First-principles data

Cd6BeS3Te4 (R3m), at 8 GPa / r²SCANh / computed band gap: 1.06 eV
PbCd5S4Se2 (P3m1) / DFT (LDA) (remark: doubtful: it includes the strain energy of another functional's geometry) / formation energy: -0.54 eV per atom
GeRhSc (P-62m), +0.8% strain applied along the [11-20] axis / DFT-HSE06 / density of states within about 0.2 eV of the Fermi level: 0.252 states/eV per atom / energy relative to the unstrained cell: 0.692 meV/atom / uniaxial stress, positive in tension: 1.701 GPa
CW (P4/nmm), +1.5% (100) biaxial strain / MN15-L / computed band gap: 0.00 eV; vs measured: unstrained CW (P-6m2): band gap 0 eV (a metal, no gap)
AlGaLaPbZn (P4mm) / v2-sregTM / density of states within about 0.4 eV of the Fermi level: 0.484 states/eV per atom
Ag2Au5V (I4/mmm) / DFT-PBEsol (remark: doubtful) / magnetocrystalline anisotropy (positive for an easy axis): 0.239 meV/atom / magnetocrystalline anisotropy per volume (positive for an easy axis): 2.312 MJ/m³
MoN (P63/mmc), -1% biaxial strain in the (11-20) plane / DFT-HSE06 / computed band gap: 0.00 eV; vs measured: unstrained MoN (P63mc): band gap 0 eV (a metal, no gap)
InMnRh2 (P4/mmm), -1% (001) biaxial strain / DFT-PBEsol / magnetic moment: 1.07 μB per atom
Hf2NbS3Te3 (P3m1) / LAK (remark: doubtful: it includes the strain energy of another functional's geometry) / formation energy: -1.10 eV per atom
Ni3Pd2Rh (P4/mmm) / PBEsol+DMFT / computed band gap: 0.00 eV
In4O8Si (C2/m) / mBJ / electron effective mass: 0.35 electron masses
Hg4S2SeTe (P-4m2) / DFT-PBEsol / shear modulus (Hill average): 13.07 GPa / Young's modulus (Hill average): 36.19 GPa / elastic constant C11: 77.97 GPa / elastic constant C12: 33.24 GPa / elastic constant C13: 46.68 GPa / elastic constant C33: 61.66 GPa
Ca2O4Ti (I4/mmm) / HLE17 / median energy of the optical transitions: 6.809 eV
Fe2NiPtSi4 (Amm2) / PET-OMat-S (machine-learned potential) / lowest optical phonon at the zone centre (negative if imaginary): 69.68 cm⁻¹
CuNiP2Sr (F222), F222-ordered / optPBE-vdW (remark: doubtful: it includes the strain energy of another functional's geometry) / energy relative to the I-4m2 order: -4.487 meV/atom
AlCdCl5 (Immm) / DFT-HSE06 / formation energy: -1.26 eV per atom